Calculated properties

Task: estimate the r2SCAN+D4 result for TiNb (Pnma).
Answer: volume 17.5 Å³/atom

Q: What does r2SCAN+U give for NbV3O4(PO4)4 (I4)?
A: The volume is 11.5 Å³/atom.

Task: estimate the r2SCAN result for SiC (P-3m1).
Answer: volume 10.5 Å³/atom
When SiC (R3m) is measured, the volume is 10.35 Å³/atom (diffraction).

Q: What does r2SCAN give for Nb9O8N (P4/mmm)?
A: The volume is 12.5 Å³/atom.

Q: What does r2SCAN+rVV10 give for SiP4SeCl2 (P-1)?
A: The volume is 24.7 Å³/atom.

Task: estimate the r2SCAN result for Mn3Co3Ge2Si (P-62m).
Answer: volume 12.8 Å³/atom

Q: What does HSE06 give for Be2SeS (P3m1)?
A: The volume is 15.7 Å³/atom.

Q: What does r2SCAN+rVV10 give for ZrTi2O (Cmmm)?
A: The volume is 14.7 Å³/atom.

Q: What does r2SCAN give for Mg2CoH4 (Fd-3m)?
A: The volume is 9.1 Å³/atom.

Q: What does r2SCAN give for Sc8OsIr7 (Pm-3m)?
A: The volume is 16.5 Å³/atom.

Q: What does r2SCAN give for MgZr2N3 (C2/m)?
A: The volume is 11.6 Å³/atom.

Task: estimate the r2SCAN+rVV10 result for BaTeF6 (Cm).
Answer: volume 15.2 Å³/atom
In experiments on BaTeF6 (Fdd2), the volume is 16.11 Å³/atom (diffraction).

Task: estimate the r2SCAN+rVV10 result for NH4K6Na4Tl4Be6AlF30 (Cm).
Answer: volume 13.0 Å³/atom

Q: What does r2SCANh give for NaTaO3 (R-3c)?
A: The volume is 11.7 Å³/atom.
When NaTaO3 (Pnma) is measured, the volume is 11.74 Å³/atom (diffraction).

Q: What does HSEsol give for CsCN3 (P-1)?
A: The volume is 19.0 Å³/atom.

Task: estimate the r2SCAN result for Pr2ZnSn4 (Pnma).
Answer: volume 26.6 Å³/atom

Task: estimate the r2SCAN+rVV10 result for C49 TiSi2 (Cmcm).
Answer: volume 14.1 Å³/atom
In the lab, TiSi2 (Fddd) shows a volume of 14.14 Å³/atom (diffraction).

Task: estimate the HSEsol result for NaBi3S5 (P-1).
Answer: volume 25.9 Å³/atom

Q: What does r2SCAN give for Si7P9H3 (P3)?
A: The volume is 22.9 Å³/atom.

Task: estimate the r2SCAN+U result for CaMn(CO3)2 (P-3).
Answer: volume 12.6 Å³/atom

Task: estimate the r2SCAN result for BeZn2SiAsPSe2 (Pmm2).
Answer: volume 20.0 Å³/atom

Task: estimate the r2SCAN result for Y2Sc2Zr2BeB11 (Pm) (spin-paired calculation).
Answer: volume 11.1 Å³/atom

Task: estimate the r2SCAN+rVV10 result for Mg2ZrS3 (P-3m1).
Answer: volume 17.4 Å³/atom

Task: estimate the r2SCAN+rVV10 result for Hf4AsN4Cl2 (R-3m).
Answer: volume 16.1 Å³/atom